Computed values

Task: estimate the r²SCAN+rVV10 result for the (112) NbAs surface (space group No. 109).
Answer: specific surface energy 2.19 J/m²

Task: estimate the hybrid DFT (HSE06) result for corundum-type Ga2O3.
Answer: net magnetization 0.00 μ_B/atom

Q: What does DFT (r2SCAN) give for a dilute Sn solute in W31Sn (space group Fm-3m)?
A: The dopant heat of solution ΔH_sol is 1.79 eV, the dopant ΔH_sol at saturation is 1.79 eV, the ΔV per solute atom is 3.5 Å3 and the binding energy E_bind between a dopant atom and a vacancy is 0.87 eV.

Task: estimate the r²SCAN+rVV10 result for SrCaSn (space group No. 62).
Answer: mean atomic volume 34.5 Å3/atom
As measured, it has a volume of 35.12 Å³/atom (diffraction).

Task: estimate the DFT (r2SCAN) result for the (112) MnCo2Ga4 surface (space group No. 123) (remark: on (112), next to Co).
Answer: energy barrier for H2 dissociation from the molecularly adsorbed state (r²SCAN) 0.03 eV and r2SCAN TS energy for H2 dissociation relative to the gas-phase molecule and clean surface -0.67 eV

Task: estimate the DFT (r2SCAN) result for the (101) Ti3GeO8 surface (space group No. 21).
Answer: IP 7.43 eV

Task: estimate the r²SCAN+rVV10 result for LuNi2Ge2 (space group No. 139).
Answer: density 9.54 g/cm3, energy relative to competing phases -25 meV atom⁻¹, cohesive energy 5.18 eV/atom and DOS at the Fermi level 0.59 per eV per atom

Q: What does r²SCAN+rVV10 give for the (102) KSrTa2O6 surface (space group No. 123)?
A: The specific surface energy is 1.58 J/m².